Computed values

According to PBE+D3, scheelite-type zirconium orthogermanate has a theoretical band gap E_g of 3.9 eV.
According to r2SCAN with independent particles and G0W0's gap, at 589 nm, barium lithium fluoride [Pm-3m] (based on the r2SCAN crystal structure) has a refractive index (RI) of 1.51 and a double refraction of 0.000. Experiment gives it a refractive index of 1.5 (at 589 nm).
At the r²SCAN level, Li₂Pd₃B [P4₃32] shows a formation energy of -0.5 eV atom⁻¹.
At the LAK level, KIn(TeO₃)₂ [Pnma] shows a formation energy of -1.6 eV atom⁻¹.
According to r²SCAN, strontium dioxide [I4/mmm] has a length of lattice vector c of 6.661 angstrom. Measurements on it find c = 6.59 Å (CaC2 type).
At the AM05 level, antimony selenide iodide [Pnma] (remark: it relaxed far from the starting structure) shows a formation energy of -0.3 eV atom⁻¹. Experimentally, it has a formation enthalpy of -77.31 kJ/mol (powder, 298 K, electromotive force).
According to r2SCAN+rVV10, Fe₃Al₂Si₃O₁₂ [Ia-3d] has a site-resolved spin magnetic moment of Fe of 3.53 μB.
According to an optimally tuned hybrid with spin-orbit coupling, CsBa₂SnS₄Cl [P2₁/c] (r2SCAN+rVV10 optimized structure) has a theoretical minimum direct band gap of 4.64 eV.